First-principles data

rev-vdW-DF2 run on CoSbO₃ (space group P4mm), (001) in-plane biaxial strain of +1.6% finished: magnetic moment = 0.0 μB/atom
GGA-PBEsol run on Ta₂CrC₃ (space group C2/m) finished: ρ_calc = 12.15 g/cc, average nearest-neighbor distance = 2.122 Å, a-axis lattice constant = 13.30 Å, lattice parameter b = 3.108 Å, c = 6.074 Å, conventional unit cell angle β = 101.7 deg
GGA-PBEsol run on RuNbO₄ (space group Cmmm) finished: volume per atom = 11 Å3/atom
GGA-PBEsol run on Y₂In₃BN₆ (space group Cm) finished: volume per atom = 14 Å3/atom
GGA-PBE run on Mg₃O₂Se (space group P3̄m1), at the lattice parameters of Mg₃O₂S finished: near-Fermi-level density of states (DOS, window half-width ≈ 0.2 eV) = 0.064 states/eV per atom
GGA-PBEsol run on Si₅C₃Ge₂ (space group R3m), at 5 GPa finished: volume per atom = 13 Å3/atom
PET-OMat-S (machine-learned potential) run on NiPt3Al6 (space group P3m1) finished: elastic modulus C44 = 78.13 GPa
LDA run on Pb₄C₃Ge (space group P4̄m2), at 4 GPa (remark: doubtful) finished: near-Fermi-level density of states (DOS, window half-width ≈ 0.2 eV) = 0.139 states/eV per atom
PET-MAD-S 1.6 (machine-learned potential) run on HfMoN₂ (space group P3̄m1) finished: lowest q = 0 optical phonon frequency ν_opt (minus sign if imaginary) = 140.8 1/cm
r²SCAN run on 2H-silicon carbide (space group P6₃mc) finished: volume per atom = 10 Å3/atom; vs lab value: volume 10.34 Å³/atom (diffraction)
PET-MAD-S 1.6 (machine-learned potential) run on NbTaTi₂Si₄ (space group Pmm2) finished: B_0 = 146 GPa
GGA-PBE run on RhCo2Ag (space group P3m1) finished: bare c-axis plasma frequency ω_p,c = 4.226 eV, product of resistivity and electron mean free path, averaged over directions = 8.535 10⁻¹⁶ Ω m², in-plane ρλ product = 6.957 10⁻¹⁶ Ω m², ρλ figure of merit for c-axis transport = 15.62 10⁻¹⁶ Ω m²
MACE-MPA-0 (machine-learned potential) run on Hf₅GaSn₃ (space group P6₃/mcm), uniaxial [11̄00] strain of -0.5% finished: volume per atom = 21 Å3/atom
PET-OMat-S (machine-learned potential) run on TiMo₂Ni₉ (space group R3m) finished: B_0 = 209 GPa
PBE+D4 run on TlCu₇O₄ (space group C2/m) finished: electron band mass = 0.18 m_e
GGA-PBEsol run on B1 calcium telluride finished: ρ_calc = 4.456 g/cc, average nearest-neighbor distance = 3.150 Å, a-axis lattice constant = 6.299 Å, avg. NN distance at the Te site (6 neighbors) = 3.150 Å; vs lab value: density 4.33 g/cm³ (B1), a = 6.348 Å (powder, X-ray diffraction)
GGA-PBEsol run on defect chalcopyrite cadmium thioaluminate (space group I4̄) finished: electron band mass = 0.26 m_e
GGA-PBE run on CdZnGa₄O₈ (space group F4̄3m), uniaxial [110] strain of -2.4% finished: electron band mass = 0.22 m_e
GGA-PBEsol run on TiCuRu₂ (space group R3m) finished: volume per atom = 14 Å3/atom
r2SCAN+rVV10 run on Ba₂PbTi₃O₉ (space group P3̄m1) finished: volume per atom = 12 Å3/atom
GGA-PBEsol run on Ga₆N₅P (space group P3m1), (0001) in-plane biaxial strain of +1% finished: (0001) out-of-plane strain = -0.468 %
rVV10 run on WTiMo₂Te₈ (space group Pmm2) finished: near-Fermi-level density of states (DOS, window half-width ≈ 0.4 eV) = 0.450 states/eV per atom
r²SCAN run on tin(II) sulfide, isolated sheet finished: electron band mass = 0.26 m_e
GGA-PBEsol run on Fe5Co4Ni (space group P4/mmm) finished: ρ_calc = 8.677 g/cc, average nearest-neighbor distance = 2.421 Å, a-axis lattice constant = 2.809 Å, c = 13.91 Å, avg. NN distance at the Ni site (12 neighbors) = 2.550 Å
GGA-PBE run on Pb2RuSnO6 (space group I4/m) finished: E_f = -1.1 eV per atom
PET-OMat-S (machine-learned potential) run on Li2FeCl4 (space group Cmmm) finished: B_0 = 23 GPa
GGA-PBE run on ZrZnSi (space group P-62m) (remark: doubtful: it includes the strain energy of another functional's geometry) finished: E_f = -0.5 eV per atom
LAK run on MgSc₇ (space group P6̄m2), (0001) in-plane biaxial strain of -1.2% finished: near-Fermi-level density of states (DOS, window half-width ≈ 0.2 eV) = 1.692 states/eV per atom
RPBE run on ZrTi₃N₄ (space group Pm3̄m), uniaxial [001] strain of -2% finished: near-Fermi-level density of states (DOS, window half-width ≈ 0.2 eV) = 0.439 states/eV per atom, elastic strain energy = 5.607 meV/atom, uniaxial stress σ (positive in tension) = -9.491 GPa
GGA-PBEsol run on InGa3Al2N6 (space group R3), +3% biaxial strain in the (0001) plane finished: volume per atom = 12 Å3/atom
MACE-MPA-0 (machine-learned potential) run on gamma-Nb4N3 (space group I4/mmm), +3% biaxial strain in the (001) plane, other dimensions held finished: elastic strain energy = 43.59 meV/atom, average in-plane stress (σ_xx + σ_yy)/2 (tensile > 0) = 17.49 GPa
r²SCAN run on In₂GaAlO₆ (space group Cm) finished: electron band mass = 0.26 m_e